PBE+U predicts that CdFeTi2O6 in Pmc2_1, #26 has a largest local magnetic moment (spin contribution) of 3.750 μB.
Experimentally, unstrained NaMnO2 (C2/m) has an ordered moment of 2.92 μB (for Mn). r2SCAN meta-GGA gives NaMnO2 in C2/m, #12 (in the NaNiO2 lattice) a largest local magnetic moment (spin contribution) of 3.677 μB.